DFT results

crystal; space group; case; method; volume [Å³ per atom]; measured
InAl₂P₂As; P3m1; -; GFN1-xTB (tight binding); 23.1; -
Zr₂Co; I4/mcm; -; MS1; 18.3; volume 18.62 Å³/atom (diffraction)
calcia; P6₃/mmc; -; DFT-PBEsol; 13.5; CaO (Fm-3m): volume 13.92 Å³/atom (300 K, diffraction)
Zr₂SSeTe₂; P3m1; under 1 GPa pressure; rVV10; 27.2; -
TiGaSi; Cmcm; +1.2% (001) biaxial strain; DFT-PBEsol; 14.9; -
Ga₄N₃P; Pm; -; DFT-PBEsol; 13.3; -
MgSi2O5; Cmcm; -; DFT-HSE06; 9.5; -
GaAl₅N₅P; R3; -; DFT-r2SCAN; 11.9; -
hexagonal dilithium peroxide; P6₃/mmc; -0.8% (101̄0) biaxial strain; PET-MAD-S 1.6 (machine-learned potential); 7.8; unstrained LiO (P63/mmc): volume 8.47 Å³/atom (diffraction)
Zn₆SeO₅; P31m; -; DFT-PBEsol; 13.1; -
LuGa₄N₅; I4/m; -; DFT-PBEsol; 10.3; -
Ca₂YSe₃; C2/m; -; DFT-r2SCAN; 25.1; -
Co₂Ni₃Ag; P4/mmm; -0.75% (001) biaxial strain; DFT-HSE06; 12.7; -
NaFeS₃; R3̄; -; DFT-HSE06; 19.0; -
Pt2InF8; C2/m; +1% biaxial strain in the (010) plane; r2SCAN+SOC; 15.5; -
Ag₂Au₄In; Cm; -; PET-OMAD-S (machine-learned potential); 17.4; -
ordered Ca₅Mg₀.₅Cd₀.₅; I4/mmm; -; DFT-PBEsol; 36.6; -
LaPt₃Al₂; P6/mmm; -; DFT-r2SCAN; 18.2; -
BaCdPH; P6₃mc; -; rev-vdW-DF2; 23.6; -
RbInSnBr6; P312; -; DFT-r2SCAN; 39.2; -
In5N2As3; R3m; at 3 GPa; DFT-HSE06; 21.9; -
Ca₄BiTe₂I; I4/mmm; -; PET-OMat-S (machine-learned potential); 33.9; -
B2 RuZr; Pm-3m; -; DFT-PBEsol; 16.9; volume 17.21 Å³/atom (diffraction)
CaCuF₆; R3̄; +1.6% (0001) biaxial strain; SevenNet-l3i5 (machine-learned potential); 14.3; -